Calculated properties

Q: What does PBE+U give for Sr3NiO4F (I4/mcm)?
A: The total magnetic moment per atom is 0.0 μB/atom.

Q: What does PBEsol give for Mg4TeO7 (F-43m) (-2.4% biaxial strain parallel to (001))?
A: The crystallographic density Dx is 3.571 g/cm³, the mean nearest-neighbour distance is 1.908 angstrom, the shortest Te–neighbor distance in the first coordination shell is 1.962 angstrom, the longest Te bond length in the first coordination shell is 1.971 angstrom and the strain perpendicular to the (001) plane is 3.404 %.

Q: What does CHGNet 0.3.0 (machine-learned potential) give for CuAu-ordered In0.5Ga0.5Sb ([110]–[001] shear strain: +3.6%)?
A: The strain energy is -0.311 meV per atom and the shearing stress (τ) is -0.060 GPa.

Task: estimate the PET-OMat-S (machine-learned potential) result for YInN2 (Pm).
Answer: bulk modulus B0 150 GPa

Task: estimate the GFN1-xTB (tight binding) result for In2Ga2Al3P7 (I-4m2) (-3% uniaxial strain along [001]).
Answer: volume per atom 23 Å^3/atom

Q: What does r²SCAN give for CdS (cadmium sulfide) (P63/mmc)?
A: The E_form is -0.7 eV atom⁻¹.
As measured, CdS (hexagonal, P63mc) has a formation enthalpy of -161.9 kJ/mol.

Q: What does rev-vdW-DF2 give for SnTe2 (P-3m1) (remark: without LO-TO splitting)?
A: The top zone-centre optical mode is 133 1/cm.

Q: What does LDA give for ordered In0.25Ga0.75Se (P3m1)?
A: The directionally averaged hole effective mass (harmonic mean) is 0.118 m₀.

Task: estimate the PBEsol result for hexagonal yttrium disilicide.
Answer: volume per atom 19 Å^3/atom
As measured, YSi2 (P6/mmm) has a volume of 17.53 Å³/atom (diffraction).

Task: estimate the PBEsol result for a sheet of SnCdSSe (-0.8% biaxial strain in its plane).
Answer: IP 4.2 eV

Task: estimate the PBEsol result for AlB4N3As2 (Cm).
Answer: density of states within about 0.2 eV of the Fermi energy 0.208 states/eV per atom

Q: What does PBE give for Ti8BiO7 (Cmmm) (-1.2% biaxial strain parallel to (001))?
A: The total magnetic moment per atom is 0.0 μB/atom.

Task: estimate the revPBE result for TlBi2 (P6/mmm).
Answer: density of states within about 0.2 eV of the Fermi energy 0.511 states/eV per atom and mean Fermi speed 9.985 10⁵ m/s

Q: What does MACE-MPA-0 (machine-learned potential) give for PbSrTi2O6 (P4/mmm)?
A: The E_form is -2.9 eV atom⁻¹.

Q: What does PET-MAD-S 1.6 (machine-learned potential) give for B2NP (R3m) (+1% biaxial strain parallel to (0001)) (remark: without LO-TO splitting)?
A: The top zone-centre optical mode is 1008 1/cm.

Q: What does r²SCAN give for Mg2Au3Zn (R-3m) (remark: doubtful: it includes the strain energy of another functional's geometry)?
A: The E_form is -0.4 eV atom⁻¹.

Q: What does PBE give for CoNiSi4 (R-3m)?
A: The volume per atom is 13 Å^3/atom.

Q: What does PBEsol+D3(BJ) give for Bi8Te9 (R-3m) (remark: doubtful: it includes the strain energy of another functional's geometry)?
A: The E_form is -0.2 eV atom⁻¹.
In experiments on it, the formation enthalpy is -286.9 kJ/mol (powder, 298 K, EMF of concentration cells).

Task: estimate the revPBE+D3(BJ) result for rock-salt aluminum arsenide (Fm-3m).
Answer: bulk modulus B0 97 GPa
As measured, AlAs (zincblende, F-43m) has a bulk modulus of 74 GPa.

Task: estimate the r²SCAN result for rock-salt lutetium bismuthide (remark: without LO-TO splitting).
Answer: top zone-centre optical mode 118 1/cm

Q: What does WC give for RhPtCuAl (F-43m) (at p = 6 GPa)?
A: The density of states within about 0.2 eV of the Fermi energy is 0.682 states/eV per atom and the mean Fermi speed is 4.027 10⁵ m/s.

Task: estimate the AM05+SOC result for ordered NiSi0.25Ge0.75 (Pm) ([001]–[010] shear strain: +1.2%).
Answer: calculated band gap 0.0 eV

Task: estimate the r2SCAN+rVV10 result for MoTaS2Se2 (P-6m2) (+4.5% shear strain between [11-20] and [1-100]).
Answer: density of states within about 0.2 eV of the Fermi energy 0.423 states/eV per atom

Task: estimate the LDA result for Pb2GaNbO6 (Amm2).
Answer: volume per atom 12 Å^3/atom

Q: What does r²SCAN give for 51R-SiC (R3m) (+1.5% uniaxial strain along [0001])?
A: The a-axis lattice constant is 3.075 angstrom, the c lattice constant is 130.3 angstrom, the crystallographic density Dx is 3.181 g/cm³, the mean nearest-neighbour distance is 1.888 angstrom, the shortest C–neighbor distance in the first coordination shell is 1.888 angstrom and the longest C bond length in the first coordination shell is 1.916 angstrom.
Measurements on unstrained SiC (51R, R3m) find a = 3.073, c = 128.18 Å and a density of 3.218 g/cm³ (300 K).

Task: estimate the MACE-MPA-0 (machine-learned potential) result for ordered Si0.25Ge0.75O2 (Immm) (+1.5% biaxial strain parallel to (001)).
Answer: strain energy 8.129 meV per atom and mean in-plane stress σ∥ (positive = tensile) 9.072 GPa

Q: What does LDA give for MnFe2Pd3 (P4/mmm) ([001]–[100] shear strain: +3%)?
A: The total magnetic moment per atom is 1.7 μB/atom.

Q: What does mBJ give for Zr3SiO8 (P2/m)?
A: The calculated smallest direct gap is 3.782 eV.

Q: What does PET-MAD-S 1.6 (machine-learned potential) give for Pt2AuAg (P2/m)?
A: The lowest zone-center optical phonon frequency (negative if imaginary) is 63.53 1/cm.

Q: What does HSE06 give for rock-salt scandium nitride?
A: The calculated smallest direct gap is 1.981 eV.
Experiment gives ScN (Fm-3m) a smallest direct gap of 2.1 eV (rock-salt).

Task: estimate the revPBE result for LaMnAu2 (P4/mmm) (-1% biaxial strain parallel to (001)).
Answer: total magnetic moment per atom 1.0 μB/atom

Q: What does PBEsol give for SrZrO3 (strontium zirconate) (Pm-3m) (in the BaZrO3 lattice)?
A: The calculated band gap is 3.1 eV.